Computed values

Formula; Symmetry; Theory; Formation enthalpy [eV atom⁻¹]; experiment
ZrAsTe; Immm; r²SCAN+rVV10; -1.04; -
Ge5Te6; R-3m; r²SCAN+D4; -0.03; -
CaMn3Al9; C2/m; DFT (r2SCAN); -0.27; -
CuRu3O12; R3c; r²SCAN+U; -0.78; -
ZrFe5Si3; P21/m; DFT (r2SCAN); -0.39; -
Mg2Ni7; C2/m; DFT (r2SCAN); -0.06; -
ScTe2; Immm; r²SCAN+rVV10; -1.15; -
AlB2-type ScB2; -; DFT (r2SCAN); -0.90; formation enthalpy -307 kJ/mol (298 K, solute-solvent drop calorimetry)
ScPd6Bi; P4/mmm; DFT (r2SCAN); -0.56; -
Li4Ni3Sn3Nb2O16; Cm; r²SCAN+U; -2.14; -
LaAl; Cmcm; DFT (r2SCAN); -0.47; -
Ba2CrO5; C2/m; DFT (r2SCAN); -2.63; -
TiNiB3; Cmcm; DFT (r2SCAN); -0.72; -
Ag2CdSiTe4; I-42m; r²SCAN+rVV10; -0.18; -
Pd3S8; P-1; DFT (r2SCAN); -0.22; -
HgCr2Se3S; Imm2; DFT (r2SCAN); -0.73; -
C15 CaIr2; Fd-3m; DFT (r2SCAN); -0.52; -
NiAs-type NiTe; -; DFT (r2SCAN); -0.15; formation enthalpy -8.52 kcal/mol (NiAs type, 298 K)
Fe3CoGa; Cm; r²SCAN+rVV10; -0.12; -
Mg5VO6; P2/m; r²SCAN+U; -2.89; -
Sc3Cu4Ge4; Immm; DFT (r2SCAN); -0.62; -
LaNiCl; R-3m; r²SCAN+rVV10; -1.40; -
RbBeAs; P63/mmc; r²SCAN+rVV10; -0.50; -
Ho2V2O7; Fd-3m; DFT (r2SCAN); -3.28; -
MnAl2Si; P63/mmc; OFR2; -0.27; -
V3Zn; Cmmm; DFT (r2SCAN); -0.04; -
BaPd2Sn; P63/mmc; r²SCAN+rVV10; -0.72; -
CaCo2H6; P6/mmm; DFT (r2SCAN); -0.23; -
Pr3Au3Bi4; I-43d; DFT (r2SCAN); -0.87; -
Zr2TcIn; Fm-3m; DFT (r2SCAN); -0.30; -
fluorite-type LaH2; -; DFT (r2SCAN); -0.74; formation enthalpy -48.3 kcal/mol (298 K)
Sr8Fe8O23; I4/mmm; hybrid DFT (HSE06); -2.12; -